First-principles data

PBE+D3(BJ) gives trigonal In4Se3S (space group P3m1) ((0001) biaxial strain, ε = -2%) a lattice parameter a of 3.907 Å, a cell length c of 16.66 Å, a density ρ of 5.490 g/cm^3, a mean nearest-neighbour distance of 2.606 Å, a min. Se–1NN distance of 2.627 Å and a distance from Se to its farthest first-shell neighbor of 2.630 Å.
WC predicts that C15 yttrium dialuminide (same cell size and shape as LuAl2) has a minimum optical phonon frequency ω_min at the Γ point (imaginary modes negative) of 171.4 cm^-1.
GGA-PBEsol gives tetragonal Sr2InNbO6 (space group P4/mmm) a ΔH_f of -2.6 eV atom⁻¹.
GGA-PBEsol predicts that D022 niobium trialuminide has a cell volume per atom of 16 A^3/atom.
r²SCAN predicts that trigonal CdMn3Te4 (space group P-3m1) (spin-restricted) (remark: doubtful: it includes the strain energy of another functional's geometry) has an energy difference ΔE with respect to the ferromagnetically initialised state of 1700 meV per Mn atom.
In experiments on YS (Fm-3m), a = 5.466 Å and the density is 4.83 g/cm³. GGA-PBEsol gives rock-salt YS (space group Fm-3m) a lattice parameter a of 5.458 Å, a density ρ of 4.942 g/cm^3, a mean nearest-neighbour distance of 2.729 Å, a min. S–1NN distance of 2.729 Å and a distance from S to its farthest first-shell neighbor of 2.729 Å.
HSEsol predicts that zinc-blende SiGe has a theoretical E_g (direct) of 2.214 eV.
GGA-PBE predicts that TaSbO5 (space group Pm) has a hole effective mass (harmonic mean over directions) of 2.086 m_0.
PET-OMat-S (machine-learned potential) gives orthorhombic Ir4Ni2Ge3 (space group Amm2) a cell volume per atom of 14 A^3/atom.
When unstrained PbSnO3 (Fd-3m) is measured, the band gap is 2.8 eV (powder, UV-vis diffuse reflectance). GW (G0W0@PBE) gives cubic perovskite lead metastannate (same cell size and shape as BaSnO3) a theoretical E_g (direct) of 3.028 eV.
LDA predicts that monoclinic In2GaAlSb4 (space group Cm) ((001) biaxial strain, ε = +3%) has a cell volume per atom of 32 A^3/atom.
r²SCAN predicts that monoclinic KLiTaNbO6 (space group C2) has a theoretical E_g (direct) of 4.265 eV.
PET-MAD-S 1.6+D3(BJ) (machine-learned potential) gives trigonal GaAl5P6 (space group P3m1) a ΔH_f of -0.7 eV atom⁻¹.
GGA-PBE gives hafnium indium carbide MAX phase a cell volume per atom of 18 A^3/atom.
revPBE gives tetragonal Au6InSn (space group P4/mmm) a cell volume per atom of 20 A^3/atom.
WC gives trigonal Co10NiAg (space group P3m1) a magnetic moment per atom of 1.4 μ_B/atom.
revTPSS predicts that monoclinic Sn3Ge4Si3 (space group Cm) ((11-20) biaxial strain, ε = +1%) has a strain energy E_s of 2.140 meV/atom and a mean in-plane stress (negative in compression) of 1.287 GPa.
r²SCAN predicts that orthorhombic bromine trifluoride (space group Cmc2_1) has a hole effective mass (harmonic mean over directions) of 1.798 m_0.
Stillinger-Weber (force field) predicts that hexagonal cadmium telluride (space group P6_3mc) ((0001) biaxial strain, ε = +1.6%) has a strain energy E_s of 3.180 meV/atom and a mean in-plane stress (negative in compression) of 0.895 GPa.
GGA-PBE predicts that HgO (space group F-43m) has a polycrystalline longitudinal elastic wave velocity v_l of 3.018 km/s.
When Si0.75Ge0.25 (diamond-type random alloy, Fd-3m) is measured, the highest zone-centre phonon is 502 cm⁻¹ (film, 300 K, Raman scattering). GFN1-xTB (tight binding) predicts that tetragonal GeSi3 (space group P-4m2) ((100) biaxial strain, ε = +2%) (remark: without LO-TO splitting) has a highest Γ-point phonon frequency of 421 cm^-1.
When SbI3 (R-3) is measured, the band gap is 2.2 eV. HSE06@PBE predicts that SbI3 (space group P63) has a theoretical E_g (direct) of 2.527 eV.
GGA-PBEsol gives SiO2 (space group P6322) (+1.2% biaxial strain in the (0001) plane) a strain energy E_s of 0.664 meV/atom and a mean in-plane stress (negative in compression) of 0.634 GPa.
GGA-PBEsol predicts that monoclinic ScAlN2 (space group C2/m) has a cell volume per atom of 10 A^3/atom.
MACE-MPA-0 (machine-learned potential) gives NaCuLu2O4 (space group I-4m2) a ΔH_f of -2.7 eV atom⁻¹.
GFN1-xTB (tight binding) gives MoSSe (space group P-6m2) (remark: doubtful: it relaxed to a cell whose proportions differ from the given one's by over 8%) a minimum optical phonon frequency ω_min at the Γ point (imaginary modes negative) of 19.42 cm^-1.
GGA-PBEsol predicts that hexagonal TaNbCo6 (space group P-6m2) has a density ρ of 11.23 g/cm^3, a mean nearest-neighbour distance of 2.457 Å, a lattice parameter a of 5.108 Å, a cell length c of 4.105 Å and an average of the 12 shortest interatomic distances from the Nb site of 2.563 Å.
GFN1-xTB (tight binding) predicts that tetragonal In4P3As (space group P-4m2) has a minimum optical phonon frequency ω_min at the Γ point (imaginary modes negative) of 34.07 cm^-1.
SCAN predicts that trigonal FeMoPBi (space group P3m1) has a magnetic moment per atom of 0.4 μ_B/atom.
GGA-PBEsol predicts that orthorhombic Mg7PbSe6Te2 (space group Amm2) ([001] axis strained uniaxially by +1.2%) has a lattice parameter a of 4.311 Å, a b of 17.36 Å, a cell length c of 12.52 Å, a density ρ of 3.921 g/cm^3, a mean nearest-neighbour distance of 2.618 Å and a min. Se–1NN distance of 2.550 Å.
GGA-PBE gives InBN2 (space group P-4m2) (+1% uniaxial strain along [110]) a strain energy E_s of 0.619 meV/atom and a stress along the uniaxial loading direction (positive for tension) of 2.066 GPa.
r²SCAN gives Re2MoO9 (space group I4/mmm) (I4/mmm order with 67% unlike pairs) (remark: doubtful: it includes the strain energy of another functional's geometry) a total-energy difference E − E(ordered P4/mmm) of -6.584 meV/atom.